{"compound": "CdI2-type nickel dioxide", "system": "uniaxial [1-100] strain of -1.6%", "method": "HSE06+D3", "lowest optical phonon frequency at Γ (imaginary shown as negative) [1/cm]": 575.1}
{"compound": "Pb5SnS2Te4", "space_group": "Pm", "system": "-3.6% equibiaxial strain in (100)", "method": "DFT-PBEsol", "lowest optical phonon frequency at Γ (imaginary shown as negative) [1/cm]": 26.30}
{"compound": "Zn2HfO4", "space_group": "C2/m", "system": "-0.5% biaxial strain in the (010) plane", "method": "DFT-HSE06", "lowest optical phonon frequency at Γ (imaginary shown as negative) [1/cm]": 81.03}
{"compound": "rubidium tribromide (RbBr3)", "space_group": "P-1", "system": "in the unit cell of KBr3", "method": "DFT-r2SCAN", "lowest optical phonon frequency at Γ (imaginary shown as negative) [1/cm]": 17.96}
{"compound": "LuMo5", "space_group": "P4/mmm", "system": "in the unit cell of LaMo5", "method": "DFT-r2SCAN", "lowest optical phonon frequency at Γ (imaginary shown as negative) [1/cm]": 50.59}
{"compound": "aluminum monoxycarbide (Al2CO)", "space_group": "R-3m", "method": "DFT-r2SCAN", "lowest optical phonon frequency at Γ (imaginary shown as negative) [1/cm]": 156.3, "orientation-averaged phonon thermal conductivity at 300 K [W m-1 K-1]": 15.37, "κ_L (⊥ c, 300 K) [W m-1 K-1]": 16.01, "average κ_L at 300 K (isotopically pure) [W m-1 K-1]": 15.39}
{"compound": "B3As2Sb", "space_group": "Imm2", "system": "+1.2% equibiaxial strain in (010)", "method": "DFT-r2SCAN", "lowest optical phonon frequency at Γ (imaginary shown as negative) [1/cm]": 146.5, "orientation-averaged phonon thermal conductivity at 300 K [W m-1 K-1]": 256.9, "average κ_L at 300 K (isotopically pure) [W m-1 K-1]": 321.7}
{"compound": "Ba4BiAsO8", "space_group": "Cmmm", "system": "uniaxial [100] strain of +1.5%, laterally clamped", "method": "DFT-HSE06", "lowest optical phonon frequency at Γ (imaginary shown as negative) [1/cm]": -47.19}
{"compound": "AsAt3", "space_group": "R-3", "system": "pressure: 3 GPa", "method": "DFT (LDA)", "lowest optical phonon frequency at Γ (imaginary shown as negative) [1/cm]": 39.17}
{"compound": "YGa3Al2", "space_group": "P-3m1", "method": "MACE-MPA-0 (machine-learned potential)", "lowest optical phonon frequency at Γ (imaginary shown as negative) [1/cm]": 81.40}
{"compound": "NaAg3TiSe4", "space_group": "P-43m", "method": "PET-OMAD-S (machine-learned potential)", "lowest optical phonon frequency at Γ (imaginary shown as negative) [1/cm]": 34.20}
{"compound": "Ti2MoPd", "space_group": "P4/mmm", "method": "EAM (force field)", "lowest optical phonon frequency at Γ (imaginary shown as negative) [1/cm]": 136.2}
{"compound": "TiRuAl2", "space_group": "F-43m", "system": "pressure: 4 GPa", "method": "B1WC", "lowest optical phonon frequency at Γ (imaginary shown as negative) [1/cm]": 210.2}
{"compound": "In2PBi", "space_group": "I-42d", "method": "DFT-PBEsol", "lowest optical phonon frequency at Γ (imaginary shown as negative) [1/cm]": 31.64}
{"compound": "InGa2P3", "space_group": "I-4m2", "method": "DFT-r2SCAN", "lowest optical phonon frequency at Γ (imaginary shown as negative) [1/cm]": 71.83, "orientation-averaged phonon thermal conductivity at 300 K [W m-1 K-1]": 51.44, "κ_L (⊥ c, 300 K) [W m-1 K-1]": 58.03, "average κ_L at 300 K (isotopically pure) [W m-1 K-1]": 53.76}
{"compound": "WNi2", "space_group": "P6/mmm", "method": "EAM (force field)", "lowest optical phonon frequency at Γ (imaginary shown as negative) [1/cm]": 34.02}
{"compound": "2H-tungsten diselenide", "system": "+3% equibiaxial strain in (0001)", "method": "rVV10", "lowest optical phonon frequency at Γ (imaginary shown as negative) [1/cm]": 20.66, "orientation-averaged phonon thermal conductivity at 300 K [W m-1 K-1]": 25.75, "κ_L (⊥ c, 300 K) [W m-1 K-1]": 37.26, "c-axis component of the lattice thermal conductivity tensor at 300 K [W m-1 K-1]": 2.719, "average κ_L at 300 K (isotopically pure) [W m-1 K-1]": 27.22, "measured": "unstrained WSe2 (P63/mmc): thermal conductivity = 40 W/(m K) (in the basal plane, 295 K, time-domain thermoreflectance), thermal conductivity = 2.45 W/(m K) (along c, 295 K, time-domain thermoreflectance)"}
{"compound": "Pb3SnS3Se", "space_group": "R3m", "method": "DFT-r2SCAN", "lowest optical phonon frequency at Γ (imaginary shown as negative) [1/cm]": -45.04}
{"compound": "Cu3AsTe2Se2", "space_group": "C2", "system": "uniaxial [001] strain of +2%", "method": "SevenNet-l3i5 (machine-learned potential)", "lowest optical phonon frequency at Γ (imaginary shown as negative) [1/cm]": 45.39}
{"compound": "Al2GaB2P5", "space_group": "Cm", "method": "DFT-HSE06", "lowest optical phonon frequency at Γ (imaginary shown as negative) [1/cm]": 109.2}
{"compound": "selenium (Se)", "space_group": "Cmcm", "method": "r²SCAN+D3(BJ)", "lowest optical phonon frequency at Γ (imaginary shown as negative) [1/cm]": 20.85}
{"compound": "TiSnO4", "space_group": "I41/amd", "method": "BEEF-vdW", "lowest optical phonon frequency at Γ (imaginary shown as negative) [1/cm]": -121.1}
{"compound": "Mo2Ru3Ni", "space_group": "P3m1", "system": "shear strain of +2.25% between the [11-20] and [1-100] directions", "method": "PET-OMat-S (machine-learned potential)", "lowest optical phonon frequency at Γ (imaginary shown as negative) [1/cm]": 65.26}
{"compound": "In2TeS4", "space_group": "C2/m", "method": "DFT (LDA)", "lowest optical phonon frequency at Γ (imaginary shown as negative) [1/cm]": 41.98}